crystal	symmetry	system	method	remark	theoretical direct band gap [eV]	measured
NiAs-type BaO	P63/mmc	-	PBE0+SOC	-	4.559	BaO (NaCl type, Fm-3m): smallest direct gap 3.98 eV (single crystal, 2 K, direct gap at X point)
GaIn3Te4	-	two-dimensional (2D) nanosheet, biaxial in-plane strain ε = +4.5%	LDA	-	0.672	-
GeSi2N4	Pm, monoclinic	-	revPBE+D3	-	3.638	-
AuBr	I41/amd	-	r2SCAN	-	2.244	-
SnGeSiN4	Cm, monoclinic	-0.5% biaxial strain parallel to (001)	PBE0@PBE	-	3.033	-
PbSr2O4	I4/mmm, tetragonal	at 4 gigapascals	mBJ	-	2.637	PbSr2O4 (orthorhombic Pbam) at ambient pressure: band gap 1.75 eV (powder, 300 K, UV-Vis diffuse reflectance)
ScBi2SbSe2Te4	-	two-dimensional (2D) nanosheet, biaxial in-plane strain ε = +1.5%	GLLB-SC	-	1.871	-
SnO2	Fd-3m	-	HSEsol	-	3.383	SnO2 (P42/mnm): band gap 3.6 eV (n-type)
tetragonal CaTiO3	I4/mcm	+2% biaxial strain in the (001) plane, other dimensions held	PBE+rVV10L	-	2.138	unstrained CaTiO3 (orthorhombic perovskite, Pnma): smallest direct gap 3.5 eV (Gamma-Gamma, approximate)
VTiO3	R3c, rhombohedral	+1% biaxial strain parallel to (10-10)	PBE	-	0.555	-
2H-AlP	-	-	PBEsol	-	2.268	AlP (zincblende, F-43m): smallest direct gap 3.58 eV (300 K)
Mo2S3Se	-	two-dimensional (2D) nanosheet, -1.5% uniaxial strain along the shortest lattice vector	SCAN	-	1.733	-
TiSnBa2O6	P4/mmm, tetragonal	-0.8% biaxial strain parallel to (001)	PBE	-	2.660	-
WHfO5	I4mm, tetragonal	-	PW91	-	1.446	-
Al2YScO6	R32, rhombohedral	at 6 gigapascals	HSEsol	-	5.912	-
alpha-SnSe	-	-	HSE06@PBE	doubtful	1.393	smallest direct gap 1.2 eV (orthorhombic, 300 K)